Simulation summary

Calculations on Ir3Ni5Ge2Si6 [Pm] (-1% biaxial strain in the (001) plane) with GGA-PBE yield an average DOS within approximately ±0.4 eV of the Fermi level of 0.302 states/eV per atom, a strain energy Es of 2.314 meV per atom and an average of the two in-plane principal stresses (tension taken as positive) of -2.755 GPa.
Calculations on CaRbBr2I [Pmma] (-2.4% strain applied along the [001] axis) with PET-OMat-S+D3(BJ) (machine-learned potential) yield a strain energy Es of 1.679 meV per atom and a uniaxial tensile stress (negative in compression) of -0.560 GPa.
Calculations on PtSeS [P-3m1] (with the lattice vectors of HfSeS) with PBE+D3(BJ) yield an average distance from each atom to its closest neighbor of 2.465 Å and a ⟨d⟩ from the Pt site to its 6 NNs of 2.465 Å.
Calculations on Ti4HfCN4 [R3m] (-0.75% biaxial strain in the (0001) plane) with DFT-LDA yield a volume per atom of 9.6 Å3/atom.
Calculations on Cu2Mg2SiGeO8 [Imm2] (+2.4% equibiaxial strain in (100)) with GGA-PBEsol yield a lattice parameter a of 5.630 Å, a unit-cell parameter b of 6.075 Å, a lattice parameter c of 8.251 Å, a D_calc of 4.760 g/cc, an average distance from each atom to its closest neighbor of 1.821 Å and a d_min(Si–first shell) of 1.678 Å.
With GGA-PBEsol, we obtain for α-cristobalite SiO2 (at a pressure of 6 GPa) a theoretical minimum vertical band gap of 5.772 eV. In the lab, SiO2 (P42/mnm) at ambient pressure shows an optical gap of 8.75 eV (single crystal, 290 K, optical absorption threshold).
With HSE, we obtain for a freestanding sheet of GaKSSe (remark: doubtful: this k-mesh is coarse for a metal) a work function φ of 6.03 eV.
With DFT-LDA, we obtain for B4N3P [P-6m2] an average electron effective mass of 0.08 mₑ.
With DFT-LDA, we obtain for ReWS4 [P2_1/m] (at a pressure of 2 GPa) an average DOS within approximately ±0.4 eV of the Fermi level of 0.337 states/eV per atom.
Calculations on CrInBr3 [P2_1/c] with rev-vdW-DF2 (remark: doubtful: the gap is so narrow that the bands may be inverted) yield a reciprocal of the direction-averaged inverse hole effective mass of 1.499 mₑ.
With r²SCAN, we obtain for In2KCAs [P4mm] a volume per atom of 26.3 Å3/atom.
With r2SCAN+D3(BJ), we obtain for Mg2GeSnO6 [Cc] (+1.5% equibiaxial strain in (100)) a theoretical minimum vertical band gap of 2.823 eV.
Calculations on 24R-SiC (-2.4% equibiaxial strain in (0001)) with GGA-PBE yield a volume per atom of 10.0 Å3/atom. When unstrained SiC (24-layer polytype, R3m) is measured, the volume is 10.37 Å³/atom (diffraction).
Calculations on Ga3In3P4Sb2 [Cm] with GGA-PBEsol yield a volume per atom of 25.4 Å3/atom.
With SevenNet-l3i5 (machine-learned potential), we obtain for Ga4Sb3Bi [P-4m2] a compression modulus of 24 GPa.
Calculations on Co2RuSi [Fm-3m] with GGA-PBEsol yield a net magnetic moment μ of 0.97 μB per atom.
With GGA-PBE, we obtain for SnGa [I-4m2] a lattice parameter a of 5.558 Å, a lattice parameter c of 3.104 Å, a D_calc of 6.526 g/cc and an average distance from each atom to its closest neighbor of 2.885 Å.
With GGA-PBEsol, we obtain for HgS [P63mc] a volume per atom of 25.5 Å3/atom. Experimentally, HgS (F-43m) has a volume of 25.05 Å³/atom (diffraction).
Calculations on ReMo2TiS8 [Imm2] with PBE+D3(BJ) yield a formation energy per atom of -1.01 eV per atom.
With SevenNet-l3i5 (machine-learned potential), we obtain for In2O2Te [I4/mmm] a formation energy per atom of -0.97 eV per atom.
Calculations on NiPtCoCu [Pmmm] (+1.5% equibiaxial strain in (100)) with DFT-LDA yield a volume per atom of 11.7 Å3/atom.
Calculations on CaHgOSe [P3m1] with GGA-PBEsol yield a volume per atom of 23.1 Å3/atom.
Calculations on SnAuLi2 [F-43m] (-2.4% equibiaxial strain in (111)) with GGA-PBEsol yield a theoretical electronic band gap of 0.00 eV.
Calculations on RuPdSi [Amm2] with GGA-PBEsol yield a formation energy per atom of -0.47 eV per atom.